DFT results

HSEsol run on Ge4S2SeTe (11-20) (R3m, no. 160), 5.9 Å thick layer (remark: doubtful: it includes the strain energy of another functional's geometry) finished: γ_surf = 0.4 J m⁻²
HSE06 run on MnAsS4 (C2/m, no. 12) finished: magnetization M = 0.4 μB per atom
mBJ run on strontium carbonate (Ama2, no. 40), substitutional silicon impurity at the carbon site (Si(C)), 1 in every 6 substituted finished: calculated widest DOS gap near the Fermi level E_F = 6.413 eV, calculated gap between the highest occupied and lowest unoccupied levels = 6.413 eV
r²SCAN run on TiZr4N5 (1 1 0) (I4/m, no. 87), 15.1 Å thick layer finished: average nearest-neighbor distance ⟨d_NN⟩ = 2.178 Å, z_max − z_min of the slab's atomic positions = 14.01 Å, closest atom–atom distance = 2.085 Å
HSE06 run on silicon phosphide, neutral phosphorus-on-silicon antisite (P(Si)) in a sheet, 64-atom supercell finished: calculated widest DOS gap near the Fermi level E_F = 1.968 eV, calculated gap between the highest occupied and lowest unoccupied levels = 0.000 eV
r2SCAN+D3(BJ)-ATM run on Pd12In3Sn (P4/mmm), Cd substituting for In (site 1 of 2), 1 in 6 finished: substitutional energy = 0.8 eV
HSE06 run on Fr2GeP2 (Ibam, no. 72), substitutional niobium impurity at the germanium site (Nb(Ge)), 25% Nb doping finished: calculated widest DOS gap near the Fermi level E_F = 0.857 eV, calculated gap between the highest occupied and lowest unoccupied levels = 0.857 eV, net μ_spin per cell = 1 μ_B, largest local magnetic moment (spin contribution) = 0.590 μ_B
r²SCAN run on Rh3Ti (P63/mmc, no. 194) finished: volume = 14 Å³/atom [experiment: Rh3Ti (Pm-3m): volume = 13.96 Å³/atom (diffraction)]
PET-OMat-S (machine-learned potential) run on MoW4Ta2 (Cm, no. 8) finished: polycrystalline shear modulus in the Voigt-Reuss-Hill approximation = 98.18 GPa, E_Hill = 261.4 GPa, Hill-averaged Poisson ratio = 0.331, polycrystalline longitudinal sound velocity = 4.776 km/s, transverse wave speed c_T in a polycrystalline solid = 2.400 km/s, elastic Debye temperature θ_D = 314.1 K
MACE-MPA-0+D3(BJ) (machine-learned potential) run on ZnMg3O4 (C2/c, no. 15), neutral magnesium-site vacancy (V(Mg)) (site 1 of 2), 32-atom simulation cell, with respect to the elemental phases finished: defect formation enthalpy ΔH_f = 6.9 eV
BEEF-vdW run on AgS2 (0 0 1) (Pa-3, no. 205), 12.2 Å thick layer finished: work function φ = 5.5 eV
r²SCAN run on BiIr4Sb3Se4 (R3, no. 146) finished: E_f = -0.5 eV atom⁻¹
WC run on ScBiTe3, neutral Sc-on-Bi antisite in a sheet, 35-atom cell (remark: doubtful) finished: E_vac − E_CBM = 4.6 eV
r²SCAN run on SrAg2GaSn (I4mm), Cu substituting for Ag, 1 in 10 finished: electronic density of states near the Fermi level (within about 0.4 eV) = 0.410 states/eV per atom
r2SCAN+rVV10 run on Ni2Rh4Ti2B (1 0 1) (I4/mmm, no. 139), 4.4 Å thick layer finished: γ_surf = 2.6 J m⁻²
r²SCAN run on TiNbNi2Si4 (P4mm) finished: volume = 13 Å³/atom